Q: What does PBEsol+DMFT give for Zr5MnSb2 (I4/mcm)?
A: The largest persistent d-electron local moment in the paramagnet is 1.233 Bohr magnetons, the largest instantaneous d-shell magnetic moment is 2.362 Bohr magnetons and the quasiparticle mass enhancement 1/Z is 1.468.

Task: estimate the DFT-r2SCAN result for In substituting for Ga in YPd8Ga4 (C2/m) (1 in 8).
Answer: a-axis lattice constant 10.29 Å, cell parameter along the b axis 8.822 Å, lattice parameter c 5.360 Å, ⟨d_NN⟩ (dopant site, 10-fold coordination) 2.714 Å and relative change in volume per atom 1.907 %

Task: estimate the HSE06+D3(BJ) result for Rh replacing Mo in 3R-MoS2 (R3m) (1/16 substitution) (remark: doubtful: it includes the strain energy of another functional's geometry).
Answer: substitution energy E_sub 4.25 eV

Q: What does DFT-PBEsol give for ordered Rb2Se0.5Te0.5 (R-3m)?
A: The formation energy from the elements is -1.02 eV atom⁻¹.

Q: What does B3LYP give for a neutral H interstitial in TiSiO4 (F-43m) (24-atom cell)?
A: The calculated largest spacing between adjacent energy levels near the Fermi level is 5.868 eV, the calculated HOMO-LUMO gap is 5.868 eV, the net spin magnetic moment per cell is 1 Bohr magnetons and the maximum local spin moment is 0.927 Bohr magnetons.

Task: estimate the r2SCAN+SOC result for a neutral Ta vacancy (12-fold site) in Ta7Ir (Pm-3) (32-atom cell, Ta-rich).
Answer: defect formation energy 3.40 eV

Task: estimate the HSE12 result for In4AlN2As3 (11-20) (R3m) (3.9 Å slab) (remark: doubtful: this k-mesh is coarse for a metal).
Answer: electron affinity χ 3.17 eV

Task: estimate the DFT-HSE06 result for Rh2PtCuAl8 (C222).
Answer: N(E) within ~0.4 eV of E_F 0.328 states/eV per atom

Q: What does optB88-vdW give for neutral interstitial H in PtPbAsO6 (P312) (periodic cell with 27 atoms)?
A: The N(E) within ~0.4 eV of E_F is 0.307 states/eV per atom.

Q: What does DFT-r2SCAN give for Nb2WCN2 (P-6m2)?
A: The formation energy from the elements is -0.74 eV atom⁻¹.

Q: What does GFN1-xTB (tight binding) give for ordered Sn0.6Si0.1Ge0.3 (Imm2)?
A: The energy relative to the composition-weighted average of Sn3Si2 and Sn3Ge2 in their Imm2 forms is -41.09 meV/atom.

Q: What does TPSS give for Pd replacing Ti in TiS2 (I41/amd) (1/8 substitution)?
A: The calculated HOMO-LUMO gap is 0.000 eV.

Task: estimate the DFT-r2SCAN result for ordered SnS1.5Se0.5 (P3m1).
Answer: calculated largest spacing between adjacent energy levels near the Fermi level 1.014 eV and calculated HOMO-LUMO gap 1.014 eV

Q: What does DFT-r2SCAN give for a neutral O self-interstitial in TiMn2O6 (P-31m) (periodic cell with 27 atoms) (remark: not the ground state)?
A: The largest displacement magnitude among host-lattice atoms is 0.490 Å.

Task: estimate the DFT-HSE06 result for AuAl (010) (Pnma) (8.8 Å slab).
Answer: calculated band-gap energy 0.00 eV
In experiments on bulk AuAl (monoclinic B31, P21/m), the band gap is 0 eV (metallic, no gap).

Q: What does PET-MAD-S 1.6 (machine-learned potential) give for the (10-10) surface of ScAuIn (P63/mmc) (8.3 Å film)?
A: The surface energy per unit area is 1.34 J/m2.

Q: What does DFT-r2SCAN give for the (100) surface of NiAl2 (Immm) (6.2 Å film)?
A: The calculated band-gap energy is 0.00 eV.

Q: What does DFT-r2SCAN give for filled skutterudite ThPt4Ge12?
A: The N(E) within ~0.4 eV of E_F is 0.434 states/eV per atom.

Q: What does SevenNet-0 (machine-learned potential) give for Ba5Ca (P-62m)?
A: The volume is 60.6 A^3/atom.

Task: estimate the DFT-r2SCAN result for filled skutterudite CeRu4P12.
Answer: calculated largest spacing between adjacent energy levels near the Fermi level 0.321 eV and calculated HOMO-LUMO gap 0.321 eV
In the lab, it shows a band gap of 0.08 eV (filled skutterudite, NMR).

Q: What does DFT-HSE06 give for B replacing C (site 1 of 2) in Hf4C3Sb (P63/mmc) (1/18 substitution) (remark: doubtful)?
A: The N(E) within ~0.4 eV of E_F is 0.286 states/eV per atom.

Task: estimate the DFT-r2SCAN result for a neutral Si vacancy (site 5 of 5) in Si5C (Cmc21) (periodic cell with 60 atoms).
Answer: N(E) within ~0.4 eV of E_F 0.060 states/eV per atom

Task: estimate the DFT-PBEsol result for YAuO (P4/nmm).
Answer: volume 17.3 A^3/atom

Q: What does DFT-PBEsol give for a (11-20) slab of Sc2SnN (thickness t ≈ 10 Å (ordered-cell indices), Al substitution at the outermost Sc sites)?
A: The ⟨d_NN⟩ is 2.321 Å, the separation of the outermost nuclei along the surface normal is 8.131 Å and the nearest-neighbour distance from a substitution site to the rest of the slab is 1.975 Å.

Task: estimate the DFT-HSE06 result for In replacing Sn in MgGa2SnN4 (I-42m) (1/4 substitution) (remark: doubtful).
Answer: calculated largest spacing between adjacent energy levels near the Fermi level 1.674 eV and net spin magnetic moment per cell 1 Bohr magnetons

Task: estimate the DFT-PBEsol result for Hf2TiNi (P4/mmm).
Answer: formation energy from the elements -0.21 eV atom⁻¹

Q: What does DFT-r2SCAN give for In replacing Mn in MgMnHfSe4 (Imma) (1/4 substitution) (remark: doubtful: the moment doesn't fit the electron count, so bands are partly filled on this k-mesh)?
A: The net spin magnetic moment per cell is 4.907 Bohr magnetons and the maximum local spin moment is 4.506 Bohr magnetons.

Task: estimate the r2SCAN+D3(BJ) result for a neutral B-on-Be antisite (site 1 of 2) in Be2H4BNO3F2 (R3) (52-atom cell).
Answer: mean outward NN displacement Δr around the defect -0.136 Å and largest displacement magnitude among host-lattice atoms 0.256 Å

Task: estimate the DFT-HSE06 result for AuIn2 (311) (Fm-3m) (5.9 Å slab).
Answer: calculated band-gap energy 0.00 eV
Experiment gives bulk AuIn2 (Fm-3m) a band gap of 0 eV (a metal, no gap).

Q: What does DFT-HSE06 give for Pd replacing Ir in Hf2IrAl3 (P63/mmc) (1/6 substitution)?
A: The N(E) within ~0.4 eV of E_F is 0.582 states/eV per atom.

Q: What does DFT-HSE06 give for Pt replacing Ni in Y2NiZn (Fm-3m) (1/8 substitution)?
A: The substitution energy E_sub is -2.14 eV.

Task: estimate the LDA (VWN) result for bcc Fe (Im-3m).
Answer: N(E) within ~0.4 eV of E_F 1.013 states/eV per atom, degree of spin polarisation around E_F 32.96 % and maximum local spin moment 2.084 Bohr magnetons
When it is measured, the ordered moment is 2.175 μB (α, for Fe, 300 K, spin moment).